DFT results

compound & symmetry & system & theory & remark & result & experiment \\
\hline
orthorhombic Bi1 In1 O4 & Cmmm, orthorhombic & - & mBJ & - & reciprocal of the direction-averaged inverse hole effective mass 1.974 m_0 & - \\
rhombohedral Bi1 Fe1 O3 & R3̄c, rhombohedral & - & AM05+U & - & volume 11.8 Å³ per atom & Bi1 Fe1 O3 (R3c): volume 12.36 Å³/atom (296 K, diffraction) \\
tetragonal Cu1 Sc1 Si1 Te4 & I4̄, tetragonal & - & GGA-PBEsol & - & lowest zone-center optical phonon frequency (negative if imaginary) 36.26 cm^-1 & - \\
Si3Al5 & Cmmm & - & GGA-PBEsol & without LO-TO splitting & highest Γ-point phonon frequency 336 cm^-1 & - \\
cubic Nb1 Ru1 V1 W1 & F4̄3m, cubic & - & LDA & - & lowest zone-center optical phonon frequency (negative if imaginary) 169.8 cm^-1 & - \\
orthorhombic Ti & Ibam, orthorhombic & - & HSE06 & - & DOS within ~0.2 eV of EF 0.400 states/eV per atom & - \\
Mg6Ir2Au & P-3m1 & - & LDA (VWN) & - & calculated E_gap 0.00 eV & - \\
orthorhombic Ga1 Ge1 In1 Se3 & Fmm2, orthorhombic & - & LDA & - & DOS within ~0.4 eV of EF 0.325 states/eV per atom & - \\
trigonal Hg1 S1 Se1 Zn1 & P3m1, trigonal & - & r²SCAN & - & a 4.043 Å; cell parameter along the c axis 6.834 Å; crystal density 6.471 g/cm³; mean nearest-neighbour distance 2.453 Å; min. Hg–1NN distance 2.519 Å; longest Hg–X distance (X = first-shell neighbor) 2.630 Å & - \\
YSn & Cmcm & - & HSE06 & - & DOS within ~0.2 eV of EF 0.438 states/eV per atom; average electron speed at the Fermi level 5.876 10⁵ m/s & - \\
tetragonal B3 N2 P1 & I4̄m2, tetragonal & - & GGA-PBEsol & - & E_form -0.62 eV/atom & - \\
gamma-TaNO & - & -1.2% isotropic strain within the (100) plane & r2SCAN+SOC & - & strain energy 4.484 meV/atom; average in-plane stress (σxx + σyy)/2 (tensile > 0) -4.446 GPa & - \\